Simulation summary

formula & space group & system & measured & functional & remark & result \\
\hline
Pd3In & Pm-3m & - & - & RPBE & not checked against measurements & λ 0.253; transport EPC constant λtr 0.261; logarithmic mean phonon energy, ω_log 9.16 meV \\
intermetallic Li2AgAl & F-43m & - & - & PBEsol & not checked against measurements & λ 0.345; transport EPC constant λtr 0.349; logarithmic mean phonon energy, ω_log 19.6 meV \\
intermetallic Li2AgSn & F-43m & - & - & r²SCAN+SOC & not checked against measurements & λ 0.362; transport EPC constant λtr 0.353; logarithmic mean phonon energy, ω_log 13.2 meV \\
Fe2P-type Pd2Si & - & - & - & PBEsol & not checked against measurements & λ 0.309; transport e-ph coupling strength in the a direction, λtr,a 0.326; λtr,c 0.374; logarithmic mean phonon energy, ω_log 10.1 meV \\
intermetallic ZrNi2Al5 & I4/mmm & - & - & r²SCAN+SOC & not checked against measurements & λ 0.206; transport e-ph coupling strength in the a direction, λtr,a 0.240; λtr,c 0.197; logarithmic mean phonon energy, ω_log 23.3 meV \\
tetragonal Al3Zr & - & Al3Zr-type structure & - & PBEsol & not checked against measurements & λ 0.172; transport e-ph coupling strength in the a direction, λtr,a 0.177; λtr,c 0.185; logarithmic mean phonon energy, ω_log 26.1 meV \\
L12 ScGa3 & - & - & electron–phonon coupling constant 0.45 (by McMillan's formula, inverted McMillan formula from Tc and the Debye temperature) & r²SCAN & not checked against measurements & λ 0.593; transport EPC constant λtr 0.598; logarithmic mean phonon energy, ω_log 16.4 meV \\
lutetium rhodium boride LuRh3B2 & P6/mmm & - & - & PBEsol & not checked against measurements & λ 0.714; transport e-ph coupling strength in the a direction, λtr,a 0.629; λtr,c 0.865; logarithmic mean phonon energy, ω_log 12.3 meV \\
B20 RhSi & P213 & - & - & RPBE & not checked against measurements & λ 0.138; transport EPC constant λtr 0.136; logarithmic mean phonon energy, ω_log 22.0 meV \\
NiAs-type NiBi & - & - & - & r²SCAN+SOC & not checked against measurements & λ 0.384; transport e-ph coupling strength in the a direction, λtr,a 0.380; λtr,c 0.411; logarithmic mean phonon energy, ω_log 11.5 meV \\
D022 Al3Nb & I4/mmm & D022 structure & - & r²SCAN+SOC & not checked against measurements & λ 0.0812; transport e-ph coupling strength in the a direction, λtr,a 0.0740; λtr,c 0.0928; logarithmic mean phonon energy, ω_log 32.0 meV \\
B19 MoIr & Pmma & - & - & r²SCAN & not checked against measurements; the phonons aren't converged & λ 0.539; transport e-ph coupling strength in the a direction, λtr,a 0.560; λtr (∥ b) 0.588; λtr,c 0.444; logarithmic mean phonon energy, ω_log 19.8 meV \\
intermetallic ZrAu3 & Pmmn & in the setting with a < b & - & RPBE & not checked against measurements & λ 0.445; transport e-ph coupling strength in the a direction, λtr,a 0.445; λtr (∥ b) 0.493; λtr,c 0.477; logarithmic mean phonon energy, ω_log 9.08 meV \\
In & I4/mmm & - & electron–phonon coupling constant 0.805 (tunnelling) & PBEsol & not checked against measurements & λ 0.828; transport e-ph coupling strength in the a direction, λtr,a 0.661; λtr,c 0.699; logarithmic mean phonon energy, ω_log 5.86 meV \\
VRh3 & Pm-3m & - & - & RPBE & not checked against measurements & λ 0.301; transport EPC constant λtr 0.307; logarithmic mean phonon energy, ω_log 19.6 meV \\
Hf2PbC MAX phase & - & - & - & PBEsol & not checked against measurements & λ 0.362; transport e-ph coupling strength in the a direction, λtr,a 0.386; λtr,c 0.373; logarithmic mean phonon energy, ω_log 15.9 meV \\
CaCo2Si2 & I4/mmm & - & - & PBEsol & not checked against measurements & λ 0.178; transport e-ph coupling strength in the a direction, λtr,a 0.183; λtr,c 0.190; logarithmic mean phonon energy, ω_log 26.7 meV \\
Al3Ir & P63/mmc & - & - & r²SCAN+SOC & not checked against measurements; the lattice has imaginary phonons at 295 K in one or more functionals & λ 0.645; transport e-ph coupling strength in the a direction, λtr,a 0.333; λtr,c 0.525; logarithmic mean phonon energy, ω_log 12.2 meV \\
CaCu5-type SrCu5 & P6/mmm & - & - & r²SCAN & not checked against measurements & λ 0.308; transport e-ph coupling strength in the a direction, λtr,a 0.283; λtr,c 0.336; logarithmic mean phonon energy, ω_log 13.5 meV \\
Ti2PbC MAX phase & - & - & - & r²SCAN+SOC & not checked against measurements & λ 0.356; transport e-ph coupling strength in the a direction, λtr,a 0.392; λtr,c 0.423; logarithmic mean phonon energy, ω_log 25.4 meV \\
intermetallic CaPd5 & P6/mmm & - & - & r²SCAN & not checked against measurements & λ 0.421; transport e-ph coupling strength in the a direction, λtr,a 0.422; λtr,c 0.474; logarithmic mean phonon energy, ω_log 10.4 meV \\
ruthenium silicide Ru2Si & Pnma & - & - & PBEsol & not checked against measurements & λ 0.403; transport e-ph coupling strength in the a direction, λtr,a 0.395; λtr (∥ b) 0.409; λtr,c 0.409; logarithmic mean phonon energy, ω_log 19.8 meV \\
intermetallic HfIr3 & Pm-3m & - & - & RPBE & not checked against measurements & λ 0.414; transport EPC constant λtr 0.436; logarithmic mean phonon energy, ω_log 14.1 meV \\
RuSb & Pnma & - & - & r²SCAN+SOC & not checked against measurements & λ 0.687; transport e-ph coupling strength in the a direction, λtr,a 0.877; λtr (∥ b) 0.658; λtr,c 0.862; logarithmic mean phonon energy, ω_log 11.3 meV \\
Ru2NbAl & Fm-3m & - & - & r²SCAN & not checked against measurements; it has a gap in HSE06, so may be no metal & λ 0.0400; transport EPC constant λtr 0.0387; logarithmic mean phonon energy, ω_log 22.1 meV \\
V2AlC MAX phase & P6_3/mmc & - & - & PBEsol & not checked against measurements & λ 0.264; transport e-ph coupling strength in the a direction, λtr,a 0.288; λtr,c 0.264; logarithmic mean phonon energy, ω_log 35.1 meV \\
CrB-type ZrSi & - & - & - & PBEsol & not checked against measurements & λ 0.153; transport e-ph coupling strength in the a direction, λtr,a 0.146; λtr (∥ b) 0.155; λtr,c 0.151; logarithmic mean phonon energy, ω_log 25.4 meV \\
rhenium nitride Re3N & P-6m2 & - & - & RPBE & not checked against measurements & λ 0.487; transport e-ph coupling strength in the a direction, λtr,a 0.523; λtr,c 0.528; logarithmic mean phonon energy, ω_log 23.3 meV \\
Al & Fm-3m & - & electron–phonon coupling constant 0.38 (by McMillan's formula) & PBEsol & not checked against measurements & λ 0.419; transport EPC constant λtr 0.341; logarithmic mean phonon energy, ω_log 24.8 meV \\
intermetallic Au3Cd & Pm-3m & - & - & PBEsol & not checked against measurements & λ 0.302; transport EPC constant λtr 0.336; logarithmic mean phonon energy, ω_log 7.68 meV \\
LiNi2Si & Fm-3m & - & - & r²SCAN & not checked against measurements & λ 0.286; transport EPC constant λtr 0.313; logarithmic mean phonon energy, ω_log 19.5 meV \\
lutetium nickel silicide LuNi2Si2 & I4/mmm & - & - & r²SCAN & not checked against measurements & λ 0.410; transport e-ph coupling strength in the a direction, λtr,a 0.460; λtr,c 0.457; logarithmic mean phonon energy, ω_log 20.2 meV \\